At the PBE+SOC level, TaMo (Cmmm) (+0.75% biaxial strain in the (100) plane) shows a density of states within about 0.2 eV of the Fermi level of 0.729 states/eV per atom and a mean Fermi velocity of 6.383 10⁵ m/s.
According to PBE, MnCdAsCl (#160) (+2% (10-10) biaxial strain) (remark: not the ground state) has a density of states within about 0.2 eV of the Fermi level of 0.405 states/eV per atom, a mean Fermi velocity of 2.750 10⁵ m/s, a spin polarisation near the Fermi level of -43.22 %, a largest spin moment on one atom of 4.146 μB, an energy relative to the unstrained cell of 2.681 meV/atom and a mean in-plane stress, positive in tension of 0.822 GPa.
At the r²SCAN+D3(BJ)-ATM level, zincblende tantalum(IV) carbide shows a density of states within about 0.2 eV of the Fermi level of 0.319 states/eV per atom, a mean Fermi velocity of 7.601 10⁵ m/s, a shear modulus (Hill average) of 91.04 GPa, a Young's modulus (Hill average) of 242.5 GPa and an energy relative to the rocksalt structure of 514.4 meV/atom. Experimentally, TaC (Fm-3m) has a shear modulus of 216 GPa (room-temperature experiment of Brown et al. 1966) and a Young's modulus of 560 GPa.
According to PBE, NiCo4Hf5 (#123) ((001) plane strained biaxially by +3%, remaining dimensions unchanged) has a density of states within about 0.2 eV of the Fermi level of 0.765 states/eV per atom, a spin polarisation near the Fermi level of 3.28 % and a largest spin moment on one atom of 1.154 μB.
At the r2SCAN level, hcp rhenium (at 2.5 GPa) shows a density of states within about 0.2 eV of the Fermi level of 0.796 states/eV per atom, a mean Fermi velocity of 5.763 10⁵ m/s and a melting point of 2950 K. Experimentally, Re (P63/mmc) at ambient pressure has a melting point of 3459 K (CRC Handbook value).
At the PBE level, Ti2CN (#123) shows a density of states within about 0.2 eV of the Fermi level of 0.309 states/eV per atom and a mean Fermi velocity of 6.077 10⁵ m/s.
At the r2SCAN level, AgO (P42/mmc) (+0.8% biaxial strain in the (001) plane) shows a density of states within about 0.2 eV of the Fermi level of 0.427 states/eV per atom, a mean Fermi velocity of 3.646 10⁵ m/s, an energy relative to the unstrained cell of 0.484 meV/atom and a mean in-plane stress, positive in tension of 0.885 GPa.
According to PBEsol, Ta3Si (#223) (keeping the V3Si lattice) has a density of states within about 0.2 eV of the Fermi level of 0.723 states/eV per atom.
According to RPBE+D3, In (indium metal) (#221) has a density of states within about 0.2 eV of the Fermi level of 0.564 states/eV per atom, a mean Fermi velocity of 13.06 10⁵ m/s, an elastic constant C11 of 74.05 GPa, an elastic constant C12 of 13.21 GPa and an elastic constant C44 of -4.95 GPa.
At the PBEsol level, Mn2SrAs2 (#164) (keeping the SrMn2P2 lattice) shows a density of states within about 0.2 eV of the Fermi level of 0.669 states/eV per atom, a spin polarisation near the Fermi level of 26.70 % and a largest spin moment on one atom of 1.894 μB. As measured, unstrained Mn2SrAs2 (trigonal CaAl2Si2-type, P-3m1) has an ordered moment of 3.6 μB (for Mn, neutron diffraction).
According to PBEsol, NiMo (#123) has a density of states within about 0.2 eV of the Fermi level of 1.055 states/eV per atom, a spin polarisation near the Fermi level of -8.01 % and a largest spin moment on one atom of 0.102 μB.
According to GFN1-xTB (tight binding), Ge3C2 (#44) (at 16 GPa) has a density of states within about 0.2 eV of the Fermi level of 0.103 states/eV per atom.
At the LDA level, NiCoOsSi6 (#44) shows a density of states within about 0.2 eV of the Fermi level of 0.358 states/eV per atom.
At the r²SCAN+D4 level, AuHg3 (P63/mmc) (remark: doubtful) shows a density of states within about 0.2 eV of the Fermi level of 0.336 states/eV per atom.
At the r2SCAN level, WTiN (#157) (-2.4% (0001) biaxial strain) shows a density of states within about 0.2 eV of the Fermi level of 0.373 states/eV per atom.
According to PBEsol, MoTiHf2C4 (#12) (ε_[010] = -1%, uniaxial) has a density of states within about 0.2 eV of the Fermi level of 0.343 states/eV per atom, an energy relative to the unstrained cell of 1.773 meV/atom and a uniaxial stress, positive in tension of -4.832 GPa.